GaI3O9 (P6_3, hexagonal)
functional: HSE06@PBE
calculated band gap: 4.67 eV
experiment: band gap 3.94 eV (powder, optical measurement)

Ga2PAs (P3m1), at 3 GPa
functional: CHGNet 0.3.0 (machine-learned potential)
average volume per atom: 21.2 Å³ per atom

In4GaAlP6 (P3m1)
functional: PET-OMAD-S (machine-learned potential)
elastic stiffness constant C44: 28.25 GPa
Poisson's ratio (Voigt–Reuss–Hill average): 0.294
estimated Vickers hardness (empirical correlation): 5.023 GPa
polycrystalline P-wave velocity: 5.126 km/s
v_t (polycrystal): 2.770 km/s
Debye temperature from elastic constants: 320.5 K

CuAu-ordered In0.5Ga0.5P (P-4m2, tetragonal)
functional: HSE06 hybrid DFT
calculated smallest valence-to-conduction band gap at the same k-point: 2.007 eV
experiment: In0.5Ga0.5P (alloy, F-43m): band gap 1.9 eV (295 K)

TiSiC2 (P6_3mc, hexagonal), -2% biaxial strain in the (0001) plane
functional: GGA-PBE
elastic strain energy: 10.51 meV/atom
average in-plane normal stress (+ tensile, − compressive): -7.312 GPa

B2NP (R3m, rhombohedral)
functional: PBE0
calculated band gap: 1.72 eV

Ba2ZrSnS6 (P4/mmm, tetragonal)
functional: MACE-MPA-0 (machine-learned potential)
formation energy from the elements: -1.36 eV atom⁻¹

NiAs-type PtSb
functional: GGA-PBE
average volume per atom: 21.4 Å³ per atom
experiment: volume 20.10 Å³/atom (diffraction)